Simulation summary

Crystal; Symmetry; System; Method; Remark; Result; experiment
half-Heusler YPdSb; F-43m, #216; -; HSE06 hybrid DFT; -; theoretical smallest direct gap 1.359 eV; -
orthorhombic S; Cmme, #67; -; DFT-LDA; without LO-TO splitting; top optical phonon 733 cm⁻¹; S (orthorhombic S8, Fddd): highest zone-centre phonon = 470 cm⁻¹ (powder, Raman)
rhombohedral ScAlN2; R-3m, #166; -; r2SCAN meta-GGA; -; "lattice constant a 3.040 Å; lattice constant c 14.77 Å; density 4.213 g/cm³; mean distance to the nearest neighbour 2.116 Å; shortest distance from Al to its first shell of neighbours 2.086 Å; longest distance from Al to its first shell of neighbours 2.086 Å"; -
tetragonal Mg2CdZnO4; I-42m, #121; +1.6% biaxial strain in the (001) plane; DFT (PBEsol); -; volume 12.8 Å³ per atom; -
TaRhNiCu; I-4m2; -; DFT (PBEsol); -; elastic Debye temperature 376.6 K; -
tetragonal Y2CuZnP2O2; P-4m2, #115; -; MACE-MPA-0 (machine-learned potential); -; "elastic constant C44 29.47 GPa; Poisson's ratio (Hill average) 0.320; longitudinal speed of sound in a polycrystal 5.559 km/s; transverse speed of sound in a polycrystal 2.858 km/s; elastic Debye temperature 380.3 K"; -
NiCo2Si3; P4/mmm; -; PET-OMAD-S (machine-learned potential); -; "elastic constant C11 219.1 GPa; elastic constant C12 226.7 GPa; elastic constant C13 213.3 GPa; elastic constant C33 224.6 GPa; elastic constant C44 81.89 GPa"; -
cubic BaY2O4; Fd-3m, #227; -; BEEF-vdW; -; "hole mass (harmonic mean over directions) 1.510 m_e; shear modulus (Hill average) 33.25 GPa; Young's modulus (Hill average) 89.84 GPa; elastic constant C11 127.5 GPa; elastic constant C12 87.12 GPa; elastic constant C44 46.41 GPa"; BaY2O4 (orthorhombic, Pnma): Young's modulus = 108 GPa